Simulation summary

Mg<sub>2</sub>NbRh<sub>4</sub>In (#123); r2SCAN; V/N: 15.4 Å³ per atom
RhGeSbO<sub>6</sub> (#163); r2SCAN; V/N: 10.4 Å³ per atom
BaPdGa<sub>3</sub> (#107); r2SCAN; V/N: 21.9 Å³ per atom
C<sub>16</sub>H<sub>15</sub>NO<sub>5</sub> (#4); r2SCAN+rVV10; V/N: 9.2 Å³ per atom
Fr2AgInCl6 (Fm-3m); r2SCAN+rVV10; V/N: 28.8 Å³ per atom
Bi4As3 (R-3m); r2SCAN+rVV10; V/N: 27.7 Å³ per atom
Y<sub>6</sub>AgSi<sub>2</sub>S<sub>14</sub> (#1); r2SCAN; V/N: 20.9 Å³ per atom
CuIr2B2 (I4/mmm, no. 139); r2SCAN; V/N: 10.8 Å³ per atom
Al<sub>2</sub>AmSi<sub>2</sub>O<sub>8</sub> (#165); r2SCAN; V/N: 13.9 Å³ per atom
YGaSi (#74); r2SCAN; V/N: 19.7 Å³ per atom
Mg3AgAu5 (P63/mcm); r2SCAN; V/N: 17.5 Å³ per atom
BaAuIn<sub>2</sub> (#63); r2SCAN; V/N: 28.7 Å³ per atom
Li<sub>2</sub>PuF<sub>8</sub> (#139); r2SCAN+U; V/N: 12.1 Å³ per atom
TbPdAs (Pnma); r2SCAN; V/N: 19.3 Å³ per atom
La<sub>8</sub>Bi<sub>3</sub>SbTe<sub>4</sub> (#166); r2SCAN+rVV10; V/N: 34.9 Å³ per atom
FeCo<sub>3</sub>Pt (#11); r2SCAN; V/N: 12.1 Å³ per atom
ErICl<sub>2</sub> (#12); r2SCAN+rVV10; V/N: 33.3 Å³ per atom
CaFe<sub>2</sub>F<sub>10</sub> (#7); r2SCAN+U; V/N: 14.4 Å³ per atom
HfNbV<sub>4</sub> (#216); r2SCAN; V/N: 15.6 Å³ per atom
Fe<sub>2</sub>PdPt<sub>8</sub> (#12); r2SCAN; V/N: 14.8 Å³ per atom
Sr<sub>2</sub>AlSi<sub>3</sub> (#44); r2SCAN; V/N: 23.4 Å³ per atom
FeNiCu<sub>2</sub> (#25); r2SCAN; V/N: 11.4 Å³ per atom
Ca<sub>2</sub>Mg<sub>3</sub>H<sub>10</sub> (#12); r2SCAN; V/N: 10.5 Å³ per atom
C<sub>3</sub>H<sub>5</sub>N<sub>5</sub> (#14); r2SCAN+rVV10; V/N: 8.4 Å³ per atom [measured: volume = 9.31 Å³/atom (295 K, diffraction)]